Computed values

ZnGeN2 (space group R3m), (11-20) surface, 9.7 Å film | PET-MAD-S 1.6 (machine-learned potential) | surface energy: 1.35 J/m²
BPS4 (space group I-4), Hg dopant on a B site (HgB), substituted fraction x = 1/5 | PET-OMat-S (machine-learned potential) | energy of substitution: 1.86 eV
ordered Sn0.3Ge0.4Si0.3 (space group Cm), neutral Ge-on-Si antisite (GeSi) (next to 1 Ge and 3 Si), simulation box of 30 atoms | DFT-r2SCAN | mean radial shift ⟨Δr⟩ of the defect's first neighbours (negative if inward): 0.045 Å | largest host-atom relaxation distance: 0.047 Å
(110) B3 AlP surface, slab thickness = 11.7 Å | DFT (LDA) | ionization energy: 5.88 eV
Li3N (space group P6/mmm) | DFT-PBEsol | direction-averaged hole mass m_h (harmonic mean): 1.348 m0
(10-10) wurtzite CdTe surface (space group P63mc), slab thickness = 15.8 Å | HSE06@PBE | conduction band minimum below the vacuum level: 3.81 eV [experiment: CdTe (F-43m): electron affinity = 4.28 eV (p-type)]
Bi4O4Cl3Br (space group Amm2), sheet, 2 layers | optB88-vdW | cleavage energy E_cl: 0.47 J/m²
TaWMo (space group Fmm2) | DFT-PBEsol | unit-cell edge length a: 3.177 Å | lattice constant b: 4.534 Å | lattice parameter c: 13.41 Å | theoretical density: 15.85 g/cm^3 | avg. NN distance r_NN: 2.712 Å | smallest interatomic separation: 2.689 Å
LiNiSSe (space group P3m1) | PET-OMat-S (machine-learned potential) | E_form: -0.61 eV per atom
α-SnSe | DFT-HSE06 | computed bandgap: 1.02 eV [experiment: band gap = 0.96 eV (orthorhombic alpha-SnSe, single crystal, 300 K)]
perovskite CsCdF3, O dopant on a F site (OF), doped with 8.33% oxygen | DFT-PBEsol | unit-cell edge length a: 4.469 Å | mean dopant-site bond length (CN = 2): 2.205 Å | change in average atomic volume: 0.172 %
(001) PtSnSe surface (space group P213), slab thickness = 9.5 Å | DFT-PBE | ionization energy: 5.07 eV
Li (space group Im-3m), neutral Li interstitial (Li_i), simulation box of 32 atoms | WC | average DOS within approximately ±0.4 eV of the Fermi level: 0.467 states/eV per atom
(001) Pt2Mo-type MoNi2 surface, slab thickness = 11.4 Å | DFT-PBEsol | average DOS within approximately ±0.2 eV of the Fermi level: 1.046 states/eV per atom
CoNi2Si6 (space group Immm) | DFT-PBE | unit-cell edge length a: 3.816 Å | lattice constant b: 5.399 Å | lattice parameter c: 11.43 Å | theoretical density: 4.864 g/cm^3 | avg. NN distance r_NN: 2.323 Å | smallest interatomic separation: 2.315 Å
NiGaS2BrCl, 2D form | DFT (LDA) | average DOS within approximately ±0.4 eV of the Fermi level: 0.415 states/eV per atom | largest atomic spin magnetic moment: 0.000 μ_B
CoNiCu2 (space group Cm), Zn dopant on a Co site (ZnCo) (next to 2 Co, 5 Cu and 5 Ni), substituted fraction x = 1/6 | DFT-PBE | unit-cell edge length a: 8.427 Å | lattice constant b: 2.515 Å | lattice parameter c: 8.806 Å | mean dopant-site bond length (CN = 12): 2.557 Å | change in average atomic volume: 0.883 %
ordered InSe0.75S0.25 (space group P3m1), neutral S vacancy (VS), simulation box of 32 atoms | PBE+D3(BJ) | mean radial shift ⟨Δr⟩ of the defect's first neighbours (negative if inward): -0.250 Å | largest host-atom relaxation distance: 0.250 Å
MgSn5O6 (space group Pmm2), 2D form, thickness of 2 layers | HSE06@PBE | computed lowest direct band-gap energy E_dir: 2.212 eV
HfNbTi2O8 (space group Cmm2), neutral Ti vacancy (VTi) (site 2 of 2), 24-atom supercell, elemental reference states | vdW-DF-C09 (remark: doubtful: it includes the strain energy of another functional's geometry) | energy of formation: 9.53 eV
GeSb2Se4 (space group R3m), sheet, 1 layer | DFT (LDA) (remark: doubtful) | ionization energy: 5.76 eV
(11-20) BeZnSTe surface (space group R3m), slab thickness = 7.8 Å | DFT-PBE | ionization energy: 5.32 eV
Mg2Zn3O5 (space group R3m), N substituting for O (site 4 of 5), 1 in 15 | DFT-PBE | energy of substitution: 4.81 eV
TaNb2CN2 (space group P3m1), Pb dopant on a Nb site (PbNb) (next to 3 C and 3 N), substituted fraction x = 1/8 | revTPSS | average DOS within approximately ±0.4 eV of the Fermi level: 0.364 states/eV per atom
Ag3O4 (space group P21/c), (010) surface, 13.9 Å film | DFT-PBE | work function φ: 6.16 eV
(10-10) HgSe surface (space group P3221), slab thickness = 4.9 Å | DFT-PBEsol | computed lowest direct band-gap energy E_dir: 0.882 eV [experiment: bulk HgSe (F-43m): band gap = 0.0 eV (zero-gap material)]
ordered Hf0.5Zr0.5Se1.5Te0.5 (space group Pm), 2D form, 1L nanosheet | PBE+D3(BJ) | avg. NN distance r_NN: 2.705 Å | geometric thickness (center to center of the outermost atoms): 3.466 Å | unit-cell edge length a: 3.767 Å | lattice constant b: 6.556 Å
CoNiGe2Si2 (space group R3m) | DFT-PBE | computed bandgap: 0.00 eV
AgInBi (space group Imm2), (010) surface, 8.4 Å film | DFT-r2SCAN (remark: doubtful: it includes the strain energy of another functional's geometry) | surface energy: 0.16 J/m²
HfNiSi (space group F-43m) | HSE03 | computed lowest direct band-gap energy E_dir: 1.415 eV
CsRbSiBrI5 (space group Imm2) | DFT-PBEsol | E_form: -1.09 eV per atom
(11-20) AgCu surface (space group R-3m), slab thickness = 9.6 Å | WC (remark: doubtful: it includes the strain energy of another functional's geometry) | surface energy: 1.45 J/m²